DFT results

| compound | symmetry | expt. | method | calculated band gap E$_g$ [eV] |
|---|---|---|---|---|
| ScZrSi$_2$P$_2$ | P4mm, tetragonal | - | r2SCAN meta-GGA | 0.0 |
| defect chalcopyrite MnGa$_2$Se$_4$ | - | optical gap 2.5 eV (at 298 K, from a Tauc plot of absorption, on a single crystal) | r2SCAN meta-GGA | 1.4 |